Calculated properties

compound	symmetry	system	functional	E_f [eV/atom]	experimental value
Sc2(SCN)4S	#12	-	DFT-LDA	-0.41	-
Ca3InSb3	#8	-	BEEF-vdW	-0.78	-
PON	#145	-	r2SCAN meta-GGA	-1.26	PON (alloy, I-42d): formation enthalpy = -371.7 kJ/mol (298 K, high-temperature solution calorimetry in sodium molybdate melt)
SrHgSbH	#156	-	r2SCAN meta-GGA	-0.56	-
La2N	#166	-	GGA-PBEsol	-0.94	-
K4AuBi3	#5	non-spin-polarized	r2SCAN+rVV10	-0.44	-
AgTeO2(NO3)	#60	-	r2SCAN+rVV10	-0.64	-
Ti4Mo2ZnGe	#123	-	r2SCAN meta-GGA	-0.30	-